BLYP gives a (1 0 0)-oriented surface of CdMgSSe in Pmn2_1, #31 (4.2 Å film) an ionization potential of 5.98 eV.
r²SCAN gives the neutral Sb_In defect in Al5In2Sb7 in I-4m2, #119 (28-atom cell, from the pure elements) a formation energy of 1.90 eV.
GGA-PBEsol gives CuTiHf in I4mm, #107 an elastic Debye temperature of 322.6 K.
HSE gives Li substituting for Zn in NbPd5Zn in P4/mmm (1 in 4) a substitution energy of 0.74 eV.
HSE gives the (100) surface of BaMg5Pt2 in Immm (10.8 Å film) (remark: doubtful: it includes the strain energy of another functional's geometry) a surface energy of 0.81 J/m2.
r²SCAN gives Ta3NbAu2 in Fmm2 a mean distance from Ta to its 5 nearest neighbours of 2.786 Å.
LDA predicts that Au substituting for Pt in Ca2RhPt3 in R-3m (1 in 12) (remark: doubtful: it includes the strain energy of another functional's geometry) has a substitution energy of 0.63 eV.
PET-OMAD-S (machine-learned potential) gives the neutral H_i defect in SnAlGa5 in P4/mmm, #123 (28-atom cell, from the pure elements) a formation energy of 1.15 eV.
HSE gives a (0 0 1)-oriented surface of barium disilicide in P4_332, #212 (15.0 Å film) an electron affinity of 3.00 eV. Experiment gives BaSi2 (Pnma) an electron affinity of 3.2 eV (film).
r2SCAN+rVV10 gives G-phase Al12Mn a density of states within about 0.4 eV of the Fermi level of 0.273 states/eV per atom.
r²SCAN gives La substituting for Y in MgYSc4 in P4/mmm (1 in 4) a density of states within about 0.4 eV of the Fermi level of 1.488 states/eV per atom.
r2SCAN+rVV10 gives a (1 1 0)-oriented surface of fergusonite yttrium tantalate in C2/c, #15 (9.5 Å film) an electron affinity of 1.09 eV.
GGA-PBEsol gives Sc2Pd4ZnIn in R-3m a density of states within about 0.4 eV of the Fermi level of 0.537 states/eV per atom.
rVV10 gives the (110) surface of Ba5Ga in P4/mmm (5.8 Å film) a surface energy of 0.42 J/m2.
r²SCAN gives a (0 0 1)-oriented surface of Sn2Au in C2/c, #15 (4.3 Å film) a mean distance to the nearest neighbour of 2.760 Å, a distance between the film's outermost nuclei of 3.153 Å and a shortest distance between two atoms of 2.724 Å.
GGA-PBEsol predicts that ZnY5Mg4 in P4/mmm, #123 has a volume of 25.6 Å³/atom.
rVV10 gives a 2D slab of TaHfS2Se2 in Cm, #8 (2 layers) a density of states within about 0.2 eV of the Fermi level of 0.403 states/eV per atom.
HSE03 predicts that a (1 0 0)-oriented surface of AgTi3 in P4/nmm, #129 (8.6 Å film) has a density of states within about 0.2 eV of the Fermi level of 0.742 states/eV per atom.
GW (G0W0 from r2SCAN) gives the neutral V_F defect (site 1 of 3) in AgMg2F5 in Cmcm, #63 (48-atom cell) (remark: doubtful) a calculated widest gap near the Fermi level of 2.637 eV.
HSE gives a (11-20)-oriented surface of AlAgAu4Mg2 in R-3m, #166 (4.5 Å film) a density of states within about 0.2 eV of the Fermi level of 0.328 states/eV per atom.
HSE gives the neutral V_F defect in ZrFeF6 in Fm-3m, #225 (32-atom cell) a net spin moment of the cell of 15 μB and a largest spin moment on one atom of 3.753 μB.
MS-B86bl predicts that the neutral V_In defect (site 2 of 4) in In4N3As in P3m1, #156 (32-atom cell, from the pure elements) (remark: doubtful) has a formation energy of 3.00 eV.
HSEsol+SOC gives the (10-10) surface of RbAgF2 in R-3m (11.8 Å film) an ionization potential of 4.99 eV.
r²SCAN gives vanadium on the Ta site (site 4 of 5) in MoTa7 in Pmmm, #47 (1 in 28) a substitution energy of 0.28 eV.